Task: estimate the DFT (PBEsol) result for tetragonal Cs$_{2}$TeF$_{4}$Br$_{2}$ (space group I4/mmm).
Answer: cell volume per atom 31.0 A^3/atom

Task: estimate the OFR2 result for TiRhAg2 (space group I4/mmm) (at 4.5 GPa).
Answer: cell volume per atom 15.0 A^3/atom

Q: What does PBEsol+SOC give for Ti3Zn (space group Pm-3n)?
A: The cell volume per atom is 15.5 A^3/atom.

Q: What does PET-OMAD-S (machine-learned potential) give for rock-salt NaCl (space group Fm-3m) (+0.8% biaxial strain in the (110) plane)?
A: The cell volume per atom is 22.3 A^3/atom.
In experiments on unstrained NaCl (Fm-3m), the volume is 22.42 Å³/atom (295 K, diffraction).

Task: estimate the PET-MAD-S 1.6 (machine-learned potential) result for YLu5Ru4In2 (space group I4/mmm).
Answer: cell volume per atom 20.4 A^3/atom

Task: estimate the vdW-DF result for NaCaLaCl6 (space group P3).
Answer: cell volume per atom 24.9 A^3/atom

Task: estimate the DFT (PBEsol) result for rhombohedral BeCu$_{4}$S$_{4}$Te (space group R3m).
Answer: cell volume per atom 17.5 A^3/atom

Task: estimate the TM result for ScZrTi2Sb2 (space group I4mm).
Answer: cell volume per atom 20.3 A^3/atom

Task: estimate the DFT (PBEsol) result for La2Co2RhNi (space group C2/m).
Answer: cell volume per atom 16.1 A^3/atom

Q: What does rVV10 give for monoclinic HfTa$_{2}$Pt$_{2}$S$_{10}$ (space group C2/m)?
A: The cell volume per atom is 20.6 A^3/atom.

Q: What does HSE06 hybrid DFT give for LaMoNAs (space group P4/nmm)?
A: The cell volume per atom is 17.6 A^3/atom.

Task: estimate the DFT (PBEsol) result for B-vanadium(V) oxide.
Answer: cell volume per atom 10.1 A^3/atom
When V2O5 (Pmmn) is measured, the volume is 12.91 Å³/atom (diffraction).